{"formula": "CdAg3", "sg": "#194", "case": "+1.5% biaxial strain in the (0001) plane", "xc": "r2SCAN meta-GGA", "atomic volume [Å3/atom]": 18.2}
{"formula": "Zn2InSn2", "sg": "I4/mmm", "xc": "r2SCAN meta-GGA", "atomic volume [Å3/atom]": 23.5}
{"formula": "Pb2Hf2ZrO8", "sg": "#12", "case": "at 5 GPa", "xc": "DFT (PBEsol)", "atomic volume [Å3/atom]": 14.7}
{"formula": "C6H3Cl3", "sg": "C2/c", "xc": "r²SCAN+rVV10", "atomic volume [Å3/atom]": 14.2}
{"formula": "Li2HCl", "sg": "#166", "case": "+1% biaxial strain in the (0001) plane", "xc": "PET-OMat-S (machine-learned potential)", "atomic volume [Å3/atom]": 13.4}
{"formula": "1T-TaS2", "sg": "P-3m1", "xc": "DFT-LDA", "atomic volume [Å3/atom]": 18.0, "measured": "TaS2 (Fmm2): volume 35.06 Å³/atom (diffraction)"}
{"formula": "Hf5Fe4Ge", "sg": "P4/mmm", "xc": "DFT (PBEsol)", "atomic volume [Å3/atom]": 15.5}
{"formula": "Zr6MoWN12", "sg": "#8", "case": "+0.5% uniaxial strain along [010]", "xc": "PET-MAD-S 1.6 (machine-learned potential)", "atomic volume [Å3/atom]": 12.4}
{"formula": "IrAlO4", "sg": "#109", "case": "+2% uniaxial strain along [110]", "xc": "MACE-MPA-0 (machine-learned potential)", "atomic volume [Å3/atom]": 10.1}
{"formula": "PdAl2", "sg": "Fm-3m", "case": "at 16 GPa", "xc": "r2SCAN meta-GGA", "atomic volume [Å3/atom]": 15.4}
{"formula": "CoAuAg4Sn6", "sg": "#164", "xc": "r2SCAN meta-GGA", "atomic volume [Å3/atom]": 21.9}
{"formula": "Ce2IrRh5B2", "sg": "#139", "xc": "DFT (PBEsol)", "atomic volume [Å3/atom]": 14.7}